DFT results

When Mg4Nb2O9 (space group P321, #150) (ordered, space group P321, 50% unlike pairs) is calculated with DFT-HSE06, the theoretical electronic band gap is 1.63 eV.
We ran HSE06+D3 on HfZrTiSe6 (space group P312) and found that its theoretical electronic band gap is 0.69 eV.
When ScMn2 (space group Fd-3m, #227) is calculated with DFT-HSE06 (remark: doubtful: the cell isn't fully relaxed), the theoretical electronic band gap is 0.00 eV.
When NaCl3 (space group R-3m, #166) (+0.5% [1-100] uniaxial strain) is calculated with DSH, the theoretical electronic band gap is 5.37 eV.
When LaCdPO (space group R-3m, #166) (in the LaZnPO lattice) is calculated with WC, the theoretical electronic band gap is 1.34 eV.
When PdSe2 (space group Fd-3m, #227) is calculated with rVV10, the theoretical electronic band gap is 0.00 eV. Measurements on PdSe2 (layered pentagonal, Pbca) find a band gap of 0.49 eV (300 K, photoconductor spectral response).
We ran DFT-HSE06 on Sr2ZrTaO6 (space group Fm-3m, #225) and found that its theoretical electronic band gap is 0.00 eV.
We ran HSE06+D3(BJ) on TaPtSSe3 (space group P3m1, #156) and found that its theoretical electronic band gap is 0.00 eV.